First-principles data

Zn$_{16}$NS$_{15}$ in I$\bar{4}$3m, cubic, no spin / r2SCAN / enthalpy of formation: -0.9 eV atom⁻¹
HfAu2Zn in Fm-3m / r2SCAN+rVV10 / enthalpy of formation: -0.5 eV atom⁻¹
Heusler Cu$_2$ZrAl / r2SCAN+rVV10 / enthalpy of formation: -0.4 eV atom⁻¹
BaAlGeH in P3m1, trigonal / r2SCAN+rVV10 / enthalpy of formation: -0.7 eV atom⁻¹
LaOs$_4$B$_4$ in P4$_2$/n, tetragonal / r2SCAN+rVV10 / enthalpy of formation: -0.4 eV atom⁻¹
BaCa15S16 in Im-3m / r2SCAN / enthalpy of formation: -2.4 eV atom⁻¹
D022-scandium trialuminide / r2SCAN+rVV10 / enthalpy of formation: -0.4 eV atom⁻¹; vs experiment: ScAl3 (L12 ordered cubic, Pm-3m): formation enthalpy -174 kJ/mol (300 K)
LiRhIn$_2$ in Fm$\bar{3}$m, cubic / r2SCAN / enthalpy of formation: -0.5 eV atom⁻¹
Ba$_2$AgO$_2$Cl in R$\bar{3}$m, rhombohedral / r2SCAN+rVV10 / enthalpy of formation: -2.3 eV atom⁻¹
W$_2$OsB$_2$ in Pnnm, orthorhombic / r2SCAN+rVV10 / enthalpy of formation: -0.3 eV atom⁻¹
BaGaGeH in P3m1, trigonal / r2SCAN+rVV10 / enthalpy of formation: -0.6 eV atom⁻¹
SrIr$_2$Ge$_2$ in I4/mmm, tetragonal / r2SCAN+rVV10 / enthalpy of formation: -0.7 eV atom⁻¹
CaCo$_2$Si$_2$ in I4/mmm, tetragonal / r2SCAN+rVV10 / enthalpy of formation: -0.6 eV atom⁻¹